{"formula": "rubidium tantalum niobium oxide Rb₂TaNbO₆", "sg": "P4/mmm, tetragonal", "case": "strained +5.4% in shear between [110] and [001]", "xc": "r²SCAN+rVV10", "calculated band gap [eV]": 1.77}
{"formula": "cadmium lead sulfide Cd₅PbS₆", "sg": "Cm, monoclinic", "case": "at the lattice parameters of Cd₅HgS₆", "xc": "PBE", "calculated band gap [eV]": 1.07}
{"formula": "MgCu2ZrO4", "sg": "P-6m2", "xc": "AM05", "calculated band gap [eV]": 0.00}
{"formula": "BeCl2", "sg": "P-3m1", "xc": "PBE+D3", "calculated band gap [eV]": 5.82}
{"formula": "HfZrO4", "sg": "P21/c", "xc": "PBE0@PBE", "calculated band gap [eV]": 6.37}
{"formula": "PI₃", "sg": "R3̄, rhombohedral", "xc": "r²SCAN+D3(BJ)", "calculated band gap [eV]": 2.15}
{"formula": "calcite-type ScBO₃", "case": "strained +1.2% in shear between [0001] and [11̄00]", "xc": "SCAN", "calculated band gap [eV]": 4.84}
{"formula": "calcium hydride CaH₂", "sg": "P4₂/mnm, tetragonal", "case": "16 GPa", "xc": "PBE+D3(BJ)", "calculated band gap [eV]": 1.14}
{"formula": "berlinite AlPO₄", "case": "(0001) plane strained biaxially by +2%", "xc": "HSE06@PBE", "calculated band gap [eV]": 7.27, "measured": "unstrained AlPO4 (phase not stated): optical gap = 8.1 eV"}
{"formula": "rhombohedral LaAlO3", "sg": "R-3c", "case": "+2.25% uniaxial strain along [11-20]", "xc": "PBEsol", "calculated band gap [eV]": 3.64, "measured": "unstrained LaAlO3 (R-3c): band gap = 5.6 eV (single crystal, optical measurement)"}
{"formula": "cesium potassium chloride Cs₃K₂Cl₅", "sg": "P4/mmm, tetragonal", "xc": "r²SCAN+D4", "calculated band gap [eV]": 5.65}
{"formula": "Al₃B₃N₄As₂", "sg": "P3m1, trigonal", "xc": "LDA", "calculated band gap [eV]": 0.00}